1. Pr2BiN in P4/nmm, no. 129: r²SCAN elongation of the crystal's equilibrium form 1, equilibrium crystal shape (ECS) flatness 2.1, Wulff area fraction of the main facet family 52 %, average surface energy of the equilibrium crystal shape 0.52 J/m^2, E_form (5 nm NP) -1.219 eV per atom, Wadell sphericity of the Wulff polyhedron 0.77
2. KLiS in P4/nmm, no. 129: TDDFT on the F centre (PBE0, in an embedded cluster) average TD-DFT excitation energy of the F-center absorption band 2.80 eV, position of the lowest-energy component of the F-center band from time-dependent DFT 2.619 eV, F-band splitting from TDDFT 0.27 eV
3. PdCu2 in I4/mmm, no. 139: r²SCAN ρ 10.24 g/cm³, formation energy ΔEcp relative to the most competing phases 14 meV per atom, cohesive energy per atom 4.06 eV per atom, electronic DOS g(EF) 0.26 per eV per atom
4. MgPt3O6 in Cmmm, no. 65: r²SCAN ρ 10.46 g/cm³, formation energy ΔEcp relative to the most competing phases -42 meV per atom, cohesive energy per atom 4.71 eV per atom
5. Zr3GaO in Cmcm, interstitial Br: r²SCAN (remark: with the framework broken) binding energy for single-Br insertion -3.82 eV
6. CoB in Pnma, no. 62, fluorine at an interstitial site: r²SCAN binding energy for single-F insertion -4.10 eV, relaxation volume Ω_rel of an interstitial fluorine atom 16.0 Å3, ΔM_tot of the cell on adding one F atom 1.69 μ_B
7. BaGa(BO3)F2 in P63/m, no. 176: r2SCAN+rVV10 volume per atom 12.2 Å³/atom [experiment: volume 12.54 Å³/atom (diffraction)]
8. Y24Al7MoO48 in P1, no. 1: r²SCAN (remark: the magnetic order is undecided) net spin moment 0.04 μB per atom
9. Pd2CdIn2 in P-3m1, no. 164: r²SCAN net spin moment 0.00 μB per atom
10. ordered InTe0.5S0.5 in P3m1, no. 156: an optimally tuned hybrid (PBE-based, with a spin-orbit correction) computed difference between the minimum direct gap and the fundamental gap with the optimally tuned hybrid functional 0.88 eV
11. Zn2TeO5 in C2/c, no. 15, (100) face: r2SCAN+rVV10 electron affinity χ from a semilocal functional 5.53 eV, semi-local DFT ionization potential (IP) 7.62 eV
12. SbSiTe3 in R-3, no. 148: HSE06 computed smallest direct band-gap energy Eg,dir 1.13 eV, computed Eg^SOC 0.85 eV [experiment: band gap 0.6 eV (powder, optical absorption edge)]
13. Sr3Ni6As4P2 in Immm, no. 71: r²SCAN enthalpy of formation -0.78 eV per atom
14. La7InNb24O72 in P1, no. 1: HSE06 computed VBM–CBM gap 3.48 eV
15. SrMo(PO4)2 in C2/m: r2SCAN+U enthalpy of formation -2.68 eV per atom
16. Y2Hf2N3 in R-3m, no. 166, (10-17) face: RPBE RPBE adsorption energy of N -2.58 eV, adsorption energy of NH2 calculated with the RPBE functional -1.38 eV, DFT-RPBE adsorption energy of atomic nitrogen minus that of NH2 -1.20 eV